Formula; Space group; System; Theory; Remark; Result; experiment
GaAl2P2As; P3m1, No. 156; (11-20) face, 7.8 Å film; PW91; doubtful: it includes the strain energy of another functional's geometry; surface formation energy 0.8 J/m2; -
NiCuAl2; P4/mmm; (110) surface, 10.2 Å film; LDA; -; electron work function 4.8 eV; -
Ta2LiNaO6; R3, No. 146; -; MACE-MPA-0 (machine-learned potential); -; "C44 65.38 GPa; VRH Poisson's ratio 0.222; longitudinal acoustic velocity (polycrystalline average) 5.347 km/s; transverse wave speed cT in a polycrystalline solid 3.197 km/s; Debye temperature derived from elastic moduli 463.8 K"; -
Bi3V6Sb; R3m, No. 160; -; PET-MAD-S 1.6 (machine-learned potential); -; "maximum phonon frequency at Γ (simulation cell) 251.9 cm^-1; ΔH_mix relative to V3Sb2 (R-3m) and V3Bi2 (R-3m) 8.590 meV per atom"; -
AlBaSi; P-6m2, No. 187; (11-20) face, 4.3 Å film; r2SCAN; -; surface formation energy 0.8 J/m2; -
ZrTiNbN3; Imm2; (010) surface, 4.4 Å film; rev-vdW-DF2; -; electron work function 3.0 eV; -
PtPdGe2; Pmc21, No. 26; -; PBEsol; -; average volume per atom 16 Å^3/atom; -
CoAl3; Pm-3m, No. 221; -; PBEsol; -; formation energy from the elements -0.2 eV/atom; CoAl3 (phase not stated): formation enthalpy = -36.4 kcal/mol (298 K)
SrF2; Pnma, No. 62; (010) face, 5.7 Å film; PBEsol; -; calculated smallest direct gap 6.183 eV; -
HfSn2; P6222; (0001) surface, 12.8 Å film; PBE; -; electron work function 4.0 eV; -
Be2CaAs2; P-3m1, No. 164; (11-20) face, 7.6 Å film; optB86b-vdW; doubtful: it includes the strain energy of another functional's geometry; surface formation energy 0.9 J/m2; -
Sr3BaS4; Pm-3m, No. 221; -; rSCAN; -; electron effective mass 0.43 m_0; -
2H-Ge; -; (10-11) face, 7.7 Å film, hydrogen-capped; PBE; -; IP 4.4 eV; -
B2 PtAl; Pm-3m; (110) surface, 19.7 Å film; PBE; -; DOS within ~0.2 eV of EF 0.349 states/eV per atom; -
IrRu; P-3m1, No. 164; (10-10) face, 4.7 Å film; PBEsol; -; DOS within ~0.2 eV of EF 1.042 states/eV per atom; -
beta-Si3N4; P63/m, No. 176; -; HSE06@PBE; -; calculated energy gap 5.7 eV; Si3N4 (amorphous): band gap = 5.0 eV (stoichiometric)
MnPSe3; R-3, No. 148; -; r2SCAN+rVV10; not the ground state; largest local spin magnetic moment μ_spin 4.362 Bohr magnetons; ordered moment = 4.666 μB (layered rhombohedral, powder, for Mn, 15 K, neutron magnetic PDF)
Ge3Si3N8; P-6, No. 174; indium atom occupying a germanium lattice site (InGe), 1 in 6; PBEsol; doubtful: the moment doesn't fit the electron count, so bands are partly filled on this k-mesh; "net spin magnetisation per cell 0.668 Bohr magnetons; largest local spin magnetic moment μ_spin 0.194 Bohr magnetons"; -
Ba3SrSn4O12; P-42m; -; MACE-MPA-0 (machine-learned potential); doubtful: the cell and its end members may not have kept one structure; ΔH_mix relative to SrSnO3 (I4/mcm) and BaSnO3 (I4/mcm) 7.324 meV per atom; -
TiHf2N3; I4/mmm, No. 139; (110) face, 8.9 Å film; PBE; -; surface formation energy 1.5 J/m2; -
GaIn3Te2Se2; P3m1, No. 156; neutral gallium vacancy defect (VGa), 32-atom cell; r2SCAN+D3(BJ); -; largest local spin magnetic moment μ_spin 0.071 Bohr magnetons; -
GaInN2; P3m1, No. 156; (11-20) face, 10.1 Å film; HSE06@PBE; -; calculated smallest direct gap 1.663 eV; In0.5Ga0.5N (alloy, wurtzite, P63mc): band gap = 1.75 eV (film, 295 K, optical absorption)
Zr4HfN5; I4/m, No. 87; neutral nitrogen interstitial (N(i)), 30-atom cell; rev-vdW-DF2; -; DOS within ~0.4 eV of EF 0.274 states/eV per atom; -
Rh3Fe3Si2Ge; P-6, No. 174; -; PBEsol; -; net spin moment 0.9 μB per atom; -